crystal; space group; system; measured; theory; V/N [Å³/atom]
NiCo₂RuSi₈; Cm; -1% strain applied along the [001] axis; -; GGA-PBEsol; 13.2
Zn₃BeO₄; I4̄2m; -; -; GGA-PBEsol; 10.3
AlGa₂As₃; Imm2; -; -; PET-OMat-S (machine-learned potential); 23.7
tetragonal PbO; -; -; volume 19.65 Å³/atom (30 K, diffraction); DFT-LDA; 18.9
BiI2; I4/mmm; -; -; r2SCAN+D3(BJ); 34.8
10H-SiC; P3m1; -1% uniaxial strain along [0001]; unstrained SiC (P3m1): volume 10.34 Å³/atom (diffraction); GFN1-xTB (tight binding); 11.2
Fe3C2; I4/mmm; +1% biaxial strain in the (001) plane; -; GGA-PBE; 9.3
ordered HgS₀.₈Te₀.₂; I4̄m2; under biaxial strain of +1% in the (100) plane; -; Stillinger-Weber (force field); 26.8
K₂SeO; P6₃mc; -; -; PET-OMat-S (machine-learned potential); 27.0
NiPd₂PtSi₄; Pm; +1% strain applied along the [010] axis; -; GGA-PBEsol; 14.0
Ga2TeSe; P-3m1; +1.5% uniaxial strain along [1-100]; -; PBE+D3(BJ); 27.5
NiCo₂Fe; Pmm2; -; -; GGA-PBE; 11.1
WTa₅N₃; Cm; -; -; r²SCAN; 13.2
PtCo₂Fe; Pmmm; -; -; GGA-PBEsol; 12.0
Y2InGaS6; P-6m2; at 4.5 GPa; -; GGA-PBEsol; 22.1
ZrNb₃CN₃; Pm; under biaxial strain of +1.2% in the (001) plane; -; GGA-PBEsol; 11.1
SnO₂; P3₂21; -; SnO2 (P42/mnm): volume 11.92 Å³/atom (diffraction); GGA-PBEsol; 16.4
TiCu; Amm2; -1% uniaxial strain along [100]; unstrained TiCu (P4/mmm): volume 14.08 Å³/atom (diffraction); PET-OMAD-S (machine-learned potential); 13.8
PdRuFe₂; Pmmm; -; -; GGA-PBE; 13.2
defect chalcopyrite ZnGa2S4; I-4; -1% biaxial strain in the (001) plane; -; AM05; 20.5
ordered In₀.₅Al₀.₅N; P3m1; -; -; GGA-PBEsol; 12.8
TaYO₄; P4̄m2; -; TaYO4 (P2/c): volume 12.21 Å³/atom (diffraction); DFT-LDA; 10.9
AlAg; P6̄m2; under biaxial strain of +0.8% in the (0001) plane; unstrained AlAg (R-3m): volume 17.18 Å³/atom (diffraction); r2SCAN+D3(BJ); 16.3
elpasolite LuLiCs₂Cl₆; -; -; -; vdW-DF-C09; 27.1